Calculated properties

Eu2O2S (P-3m1) by r2SCAN+rVV10 => V/N 17 Å^3/atom
PtO2 (Pbcn) by HSE06+D3 => V/N 10 Å^3/atom
NaTl2FeCl6 (Fm-3m) by r2SCAN+rVV10 => V/N 25 Å^3/atom
Fe3Ge8Te8 (Cm) by DFT-r2SCAN => V/N 26 Å^3/atom
LaRh3In2 (P6/mmm) by DFT-r2SCAN => V/N 20 Å^3/atom
Li11Bi2I5 (R3m) by DFT-r2SCAN => V/N 29 Å^3/atom
filled skutterudite LaRh4P12 by DFT-r2SCAN => V/N 16 Å^3/atom
BaClF (P2_13) by r2SCAN0 => V/N 27 Å^3/atom [experiment: BaClF (P4/nmm): volume = 23.25 Å³/atom (diffraction)]
AgHg2GaSe4 (I-42m) by r2SCAN+rVV10 => V/N 27 Å^3/atom
Ho5Tl3 (Pnma) by DFT-r2SCAN => V/N 28 Å^3/atom
CsMn4As3 (P-3m1) by r2SCAN+rVV10 => V/N 24 Å^3/atom
K2CaH4 (I4/mmm) by DFT-r2SCAN => V/N 20 Å^3/atom
MgTe (P4_2/mnm) by DFT-r2SCAN => V/N 35 Å^3/atom [experiment: MgTe (P63mc): volume = 33.00 Å³/atom (diffraction)]
CoFeCl4 (Imma) by r2SCAN+rVV10 => V/N 21 Å^3/atom
YHfC2 (R-3m) by DFT-PBE => V/N 14 Å^3/atom
FeOsCl8 (P2/c) by r2SCAN+U+rVV10 => V/N 24 Å^3/atom
Ba2SrAu (P6_3/mmc) by DFT-r2SCAN => V/N 53 Å^3/atom
Rb2Ir2F13 (P-1) by DFT-r2SCAN => V/N 17 Å^3/atom
Mn2FeSi (F-43m) by DFT-PBE => V/N 11 Å^3/atom
Rb2NaAu3Bi2 (P2_1/m) by r2SCAN+rVV10 => V/N 30 Å^3/atom
PbRuO(BO3) (Pnma) by DFT-r2SCAN => V/N 13 Å^3/atom
Ca3Be3AsP3 (P6_3mc) by DFT-r2SCAN => V/N 18 Å^3/atom
CuPS (Pnma) by HSEsol => V/N 17 Å^3/atom
MnBO3 (Pnma) by DFT-PBEsol => V/N 9 Å^3/atom
CuHgSbTeSe2 (Cmc2_1) by r2SCAN+rVV10 => V/N 27 Å^3/atom
K2Te3 (Imma) by r2SCAN+rVV10 => V/N 39 Å^3/atom [experiment: K2Te3 (Pnma): volume = 38.32 Å³/atom (diffraction)]
PaAl3 (Pm-3m) by DFT-r2SCAN => V/N 20 Å^3/atom
SnBrCl (R-3) by r2SCAN+rVV10 => V/N 39 Å^3/atom
RbMn2CuP2 (I4/mmm) by DFT-r2SCAN => V/N 21 Å^3/atom
Ca2SiB2O7 (P21) by DFT-HSE06 => V/N 10 Å^3/atom [experiment: Ca2SiB2O7 (P-421m): volume = 10.19 Å³/atom (diffraction)]
BaFeON (I212121) by r2SCAN+rVV10 => V/N 16 Å^3/atom
CaTiFe4P4 (Amm2) by r2SCAN+rVV10 => V/N 14 Å^3/atom